Simulation summary

VAl (space group P4/mmm), (110) surface, 7.6 Å film by PBE => work function 4.2 eV
epsilon-iron monosilicide(001) surface (space group P2₁3), film thickness 11.2 Å by SCAN (remark: doubtful) => work function 4.6 eV
GeSSe (space group P3m1), sheet, 2 layers by PBEsol+D3 (remark: doubtful) => work function 6.0 eV
ordered HfGe₀.₅Si₁.₅(100) surface (space group C2), film thickness 8.8 Å by r2SCAN => work function 4.1 eV
AuGe2 (space group Fm-3m), (311) surface, 3.7 Å film by PBEsol => work function 4.8 eV
C (carbon) (space group R3̄m), two-dimensional structure, 1 ML by rVV10 => work function 4.3 eV; vs experiment: C (P63/mmc): work function 4.8 eV (film, 7 layers, Kelvin probe force microscopy in ultra-high vacuum)
NbMoN₂(112̄0) surface (space group P6̄m2), film thickness 4.3 Å by r2SCAN => work function 3.8 eV
Rh3Ni2 (space group C2/m), (100) surface, 7.5 Å film by PBE => work function 4.8 eV
tetragonal CuZr₂(001) surface, film thickness 11.0 Å by LDA => work function 4.3 eV
WGeSi, (001)-oriented film, thickness ≈ 12 Å, indexed as {101} in the underlying tetragonal cell, Pd substituted for the outermost Ge by LDA => work function 5.1 eV
BaLu₂Zr(112̄0) surface (space group P6̄m2), film thickness 3.5 Å by PBE => work function 1.6 eV
PtSn₄(001) surface (space group Ccce), film thickness 13.1 Å by PBE => work function 4.2 eV; vs experiment: PtSn4 (orthorhombic PtSn4, Ccce): work function 4.7 eV (film, (010) face, photoemission secondary electron cut-off)
Co₂GaAs, (001)-oriented film, roughly 9 angstroms thick, using the ordered phase's crystallographic axes, outermost cobalt atoms replaced by platinum by PBEsol (remark: doubtful) => work function 4.9 eV
B₂CTe (space group R3m), two-dimensional structure, 4-layer by PBEsol (remark: doubtful) => work function 3.2 eV
In (space group Im-3m), (001) surface, 5.6 Å film by PBEsol => work function 4.2 eV; vs experiment: In (I4/mmm): work function 4.09 eV (polycrystal, photoelectric effect)
ordered Hf₀.₅Zr₀.₅Se₂(112̄0) surface (space group R3̄m), film thickness 7.4 Å by PBEsol => work function 4.8 eV